Computed values

monoclinic RuIr$_{2}$Te$_{6}$ in C2/m, element: Te by r2SCAN, initial state alone → average tellurium 3d5/2 XPS binding energy (initial-state estimate) 572.68 eV, largest initial-state Te 3d5/2 core-level shift between any two sites 0.33 eV
orthorhombic K$_{2}$BeSe$_{2}$ in Ibam by r²SCAN → magnetic moment 0.0 Bohr magnetons per atom
orthorhombic YRu$_{2}$Al$_{10}$ in Cmcm by r²SCAN → V/N 16 Å3/atom
RbSc(SeO3)2 in P63mc by HSE → theoretical bandgap energy 5.9 eV [experimental value: optical gap = 4.9 eV (298 K, UV-vis diffuse reflectance)]
CaTe3O8 in C2/c by r²SCAN → formation energy per atom -1.5 eV per atom
orthorhombic LaS$_{5}$ in Cmcm, (021) surface plane by r2SCAN+D4 (remark: perhaps lowered by a distortion) → surface energy per unit area 0.2 J/m2
tetragonal LaMnSi in P4/nmm by r2SCAN, from the optical spectrum → plasma frequency of the Drude term 1.31 eV
L11 NiCu by GGA-PBEsol → V/N 11 Å3/atom
orthorhombic ordered In$_{0.2}$Al$_{0.8}$Sb in Imm2 by phonons at Γ and the response to a field (r2SCAN+rVV10) → ε$_{s}$ (AMSET input) 12.3, effective polar-optical-phonon (POP) energy 31 meV
orthorhombic Er$_{3}$Pt in Pnma by r²SCAN → formation energy per atom -0.8 eV per atom
trigonal HgBiP in P3m1 by r²SCAN → middle principal plasma frequency normalised by the highest 0.84, α$_{sol}$ (flat surface) 39 %, visible light transmission (VLT) at 10 nm film thickness 10 %, plasmonic quality factor −ε$_{1}$/ε$_{2}$ at 633 nm 0.00, R at 633 nm 62 %, difference in %R between polarizations (λ = 633 nm) 8 points
orthorhombic ScInTe$_{3}$ in Cmc2$_{1}$ by Boltzmann equation in r2SCAN+rVV10 → fraction of the phonon thermal conductivity carried by interband tunneling at 300 K (r2SCAN BTE) 2.34 %, worst-direction phonon thermal conductivity k$_{ph}$ at 300 K (Boltzmann transport, r2SCAN) 0.64 W/mK, mean relative phonon linewidth at 300 K (BTE, r2SCAN) 1.71 %, lattice thermal conductivity (κ$_{xx}$ + κ$_{yy}$ + κ$_{zz}$)/3 at 300 K (r2SCAN, BTE) 2.56 W/mK
ZnInAsSe in R3m by AMSET without the carriers' screening of phonons (r2SCAN's bands fitted to HSE06's, with spin-orbit coupling) → fraction of electron scattering due to polar phonons in the pure crystal at 900 K 95 %, AMSET n-type PF_best/PF_worst at 900 K and the optimal doping for the best axis 1.0, maximum n-type power factor along the best axis at 900 K (AMSET) 6.8 μW/(cm K²), AMSET n-type conductivity at 900 K for n = 10¹⁹ cm⁻³ 287 S/cm, AMSET carrier mobility at an n-type doping level of 10¹⁹ cm⁻³ and T = 900 K 179 cm²/(V s)
half-Heusler MnPtSn in F-43m by r²SCAN → absolute spin polarisation at the Fermi level 26 %
trigonal MgZnTeS in P3m1 by r2SCAN+rVV10 → modulus of elasticity in shear 21 GPa, Young's modulus of elasticity 55 GPa
triclinic NbSe$_{2}$Cl$_{2}$ in P-1 by r2SCAN+rVV10 → formation energy per atom -1.2 eV per atom
rhombohedral La$_{4}$Mg$_{3}$Al in R-3m by r²SCAN → formation energy per atom -0.2 eV per atom
monoclinic LuMoO$_{4}$ in C2/c by HSE → theoretical bandgap energy 1.4 eV
rhombohedral Sc$_{8}$N$_{5}$ in R-3m by r²SCAN → electron–phonon coupling constant times mean square phonon energy (r2SCAN, including any spin–orbit correction) 502 meV², logarithmic average phonon frequency ω$_{log}$ in r2SCAN, including any spin-orbit correction 33.4 meV
Ag2HgGeSe4 in I-42m by r²SCAN → theoretical density 6.28 g/cm^3, energy relative to competing phases 8 meV/atom, E$_{coh}$ per atom 2.77 eV per atom
orthorhombic CaRh in Cmcm by r²SCAN → formation energy per atom -0.4 eV per atom
Cu2MgSiTe3Se in Cm by r2SCAN with independent particles and HSE06's gap, where absorption reaches 1 per μm (remark: by direct transitions alone, 0.16 eV above the indirect gap) → threshold energy hν for an absorption coefficient of 1 per micron 1.75 eV
Hf2RuAl3 in P63/mmc, gap: HSE06, wavelength: 193, period: 100, width: 30, height: 150 by r2SCAN, with independent particles → real part of the film's complex refractive index at 193 nm 2.20, imaginary part of the film's refractive index at 193 nm 2.17
orthorhombic ordered Hf$_{0.125}$Zr$_{0.875}$ in Immm by r²SCAN → V/N 23 Å3/atom